orthorhombic ZnBeSeTe (Pmm2), under biaxial strain of +2.4% in the (100) plane by PBE+D3(BJ) → cell length a 3.913 Å, unit cell dimension b 4.053 Å, cell length c 5.857 Å, density 5.022 g/cm³, average nearest-neighbour interatomic distance 2.467 Å, minimum first-shell coordination distance d_min of Se 2.419 Å
tetragonal strontium hafnium tin oxide (Sr2HfSnO6) (I4/m) by DFT (LDA) → average volume per atom 13.0 Å³ per atom
3R-GaSe, under biaxial strain of +1% in the (0001) plane by HSE06@PBE → calculated min. direct gap 1.407 eV [observed: unstrained GaSe (R3m): band gap = 2.1 eV (Photoluminescence)]
monoclinic indium gallium nitride (InGa3N4) (Pm) by DFT-PBE (remark: doubtful) → ε_s 13.0
L12 Cu3Pd, +2% (001) biaxial strain, out-of-plane dimension fixed by PET-OMat-S (machine-learned potential) → energy difference ΔE with respect to the unstrained lattice 9.896 meV per atom, average in-plane stress (tensile positive) 5.810 GPa
monoclinic scandium indium nitride (Sc3InN4) (P2_1/m), ε_[100] = -1.5%, uniaxial by SevenNet-l3i5+D3(BJ) (machine-learned potential) → average volume per atom 11.5 Å³ per atom
trigonal intermetallic CaMg2Bi2 (P-3m1), ε_[0001] = +3%, uniaxial by DFT-PBEsol → lowest optical-branch frequency at the BZ center (negative for an imaginary mode) 55.74 cm⁻¹
tetragonal strontium iron cobalt oxide (Sr2FeCoO6) (P4/mmm) by PBE+U → magnetic moment 0.60 Bohr magnetons per atom [observed: SrFe0.5Co0.5O3 (alloy, Pm-3m): saturation moment per atom = 0.6 μB]